Sn₃N₄ in Pnma, no. 62; r2SCAN+SOC; electron effective mass m* 0.11 m_0
IrRu in P4/mmm, no. 123; WC; DOS within ~0.2 eV of E_F 0.888 states/eV per atom; mean Fermi velocity ⟨v_F⟩ 7.142 10⁵ m/s
ordered AlAs₀.₂₅Sb₀.₇₅ in Amm2, no. 38; TASK; electron effective mass m* 0.21 m_0
TlScF6 in R-3; r2SCAN (remark: without LO-TO splitting); highest phonon wavenumber at q = 0 (without LO–TO splitting) 581 cm⁻¹
SnSrN₂ in I4̄2d, no. 122, using the CaSnN₂ cell parameters; RS-DDH; calculated minimum direct band gap 2.984 eV
L12 Ir₃V; TM; volume 13.7 A^3/atom; vs measured: volume = 13.83 Å³/atom (diffraction)
HgPd₇ in Fm3̄m, no. 225; PBEsol; bulk modulus B_0 189 GPa
Ba2CaWO6 in C2/m; PBEsol; calculated minimum direct band gap 2.954 eV; vs measured: Ba2CaWO6 (I4/m): optical gap = 3.6 eV (at room temperature, from the onset of optical absorption)
MoW₂TaP₄ in P3m1, no. 156; PBEsol; volume 14.5 A^3/atom
Al₅N₂As₃ in I4̄m2, no. 119; r2SCAN+D3(BJ)-ATM; volume 16.6 A^3/atom
In₃CuPd₄ in P4/mmm, no. 123; PET-MAD-S 1.6 (machine-learned potential); E_f -0.47 eV per atom
Ga₄GeSb₂Te in I4̄2m, no. 121; PBEsol; lowest optical phonon frequency at Γ (imaginary shown as negative) 52.18 cm⁻¹; lattice thermal conductivity (κ_xx + κ_yy + κ_zz)/3 at 300 K 11.63 W/(m K); phonon thermal conductivity perpendicular to the c-axis at 300 K 11.80 W/(m K); lattice contribution to the c-axis thermal conductivity at 300 K 11.29 W/(m K); direction-averaged lattice contribution to the thermal conductivity at 300 K with every element isotopically pure 11.84 W/(m K)